Calculated properties

Zr4C3N (R-3m), (01-18) surface by DFT-PBEsol => workfunction 3.46 eV
Zr2Ti3Os (R-3m), (20-25) surface by DFT-r2SCAN => surface formation energy 2.35 J/m2
TlAg₂GaSe₄ (I4̄) by DFT-r2SCAN => magnetic moment per atom 0.00 μ_B/atom
pyrochlore Y₂Zr₂O₇ by r2SCAN+rVV10 => theoretical band-gap energy 3.34 eV
C₆H₅N₃ (Pna2₁) by DFT-r2SCAN => V/N 10.7 Å³ per atom
Ag₂HgSnTe₃S (Cm), (010) face by DFT-r2SCAN (remark: on (010), next to Hg and Te) => kinetic barrier to dissociative adsorption of H₂ gas with the r2SCAN meta-GGA 1.098 eV, DFT-r2SCAN transition-state energy for bond cleavage in H₂ 1.10 eV
thortveitite-type In₂Ge₂O₇ by DFT-r2SCAN => V/N 13.0 Å³ per atom [observed: volume 12.54 Å³/atom (diffraction)]
Ag2CuSbTe4 (I-42m) by DFT-r2SCAN => magnetic moment per atom 0.00 μ_B/atom
Bi3ScO6 (Ia-3) by DFT-HSE06 => theoretical band-gap energy 3.25 eV
CaNbO3 (Pnma) by DFT-r2SCAN => equilibrium crystal shape (ECS) elongation 1.03, flatness of the crystal's equilibrium form 1.08, area fraction of the dominant facet family in the Wulff shape 19 %, average surface energy of the equilibrium crystal shape 1.368 J/m2, E_f of a 5 nm nanoparticle -2.929 eV atom⁻¹, equilibrium morphology sphericity 0.96
hexagonal GaN by derived from r2SCAN, and from the RPA on the lowest face (on RPBE's orbitals, with r2SCAN's relaxation) => RPA-based ideal brittle fracture toughness K_G 1.07 MPa √m
ordered Zr₄.₅Ti₀.₅In (P4/mmm) by DFT-r2SCAN => incompressibility 99 GPa
BaLu2O4 (Pnma) by DFT-HSE06 => ΔE_f -3.38 eV atom⁻¹
La₆Ga₁₁TaO₂₈ (C2), ion: Bi3+, site: La4 by r2SCAN with spin-orbit coupling, ΔSCF scaled to measurement => A-band excitation energy of Bi(III) 4.241 eV
Fe₃Co₅ (Cmmm), (221) face by DFT-r2SCAN => workfunction 4.87 eV
Ba₈Ca₇La₈Bi₈ZnO₄₈ (C2/m) by r2SCANh => theoretical SOC-corrected band gap 3.46 eV, density ρ 6.84 g/cm³, formation energy with respect to competing phases 17 meV/atom
Cd5Te4S (P3m1) by r2SCAN+rVV10 => incompressibility 45 GPa
Ge₅Te₆ (C2/m), (131̄) face by DFT-r2SCAN => surface formation energy 0.12 J/m2
In₁₆Nb₁₅ReO₄₈ (R3) by r2SCAN+rVV10 => ΔE_f -2.25 eV atom⁻¹
LaAuAl3 (I4mm) by DFT-r2SCAN => density ρ 6.64 g/cm³, formation energy with respect to competing phases -49 meV/atom, atomization energy per atom 4.35 eV atom⁻¹, DOS at the Fermi level 0.24 per eV per atom
TaAl₂ (Pnma) by DFT-r2SCAN => current spin polarization P (majority minus minority) 0.00 %, smallest unscreened plasma frequency for any polarisation direction 3.38 eV, largest principal plasma frequency 4.33 eV, ρ_0λ 16.4 10⁻¹⁶ Ω m², (ρλ)_min (best transport axis) 13.7 10⁻¹⁶ Ω m², product of bulk resistivity and mean free path along the least favourable axis 21.5 10⁻¹⁶ Ω m²
Ca₃Mg₂Fe(CO₃)₆ (P1̄) by r2SCAN+U => ΔE_f -2.30 eV atom⁻¹
Cs₂TeSe₄ (C2/m) by HSE06 with spin-orbit coupling => HSE06 direct–fundamental gap difference including SOC 0.19 eV, decrease in the HSE06 bandgap on including SOC 0.03 eV
Zn₈In₈SbP₇S₈ (P1), gap: HSE06, wavelength: 589, thickness: 500 by r2SCAN with independent particles and HSE06's gap, at long wavelengths => static refractive index in the independent-particle approximation 2.68, independent-particle birefringence Δn in the long-wavelength limit 0.037
InAsSe (Pnma) by DD-RSH-CAM with spin-orbit coupling => theoretical band-gap energy 1.32 eV
YB₆ (Pm3̄m), (110) face by DFT-r2SCAN => surface formation energy 1.65 J/m2
Co₃Ir (Pm3̄m), (111) face by DFT-r2SCAN => adsorption energy of H₂O calculated with the r²SCAN functional -0.43 eV, adsorption energy of NH₃ calculated with the r²SCAN functional -0.92 eV, r²SCAN relative adsorption energy ΔΔE_ads(H₂O − NH₃) 0.484 eV
KAgCO₃ (Ibca) by DFT-HSE06 => theoretical band-gap energy 3.80 eV
CuPS (Pnma), (100) face by DFT-r2SCAN => surface formation energy 0.47 J/m2
SrAl₂O₄ (Cmcm) by DFT-r2SCAN => V/N 10.3 Å³ per atom [observed: SrAl2O4 (P21): volume 13.71 Å³/atom (diffraction)]
ZnAl₁₀O₁₆ (R3m) by DFT-r2SCAN => theoretical band-gap energy 5.32 eV
ZnBe₂Se₃ (Fdd2) by r2SCAN+rVV10 => ΔE_f -0.89 eV atom⁻¹